K3Er(SO4)3 (Pc): theory against experiment

Volume. Calculations give 14.86 Å³/atom with r2SCAN. Measurements give 15.02 Å³/atom (diffraction).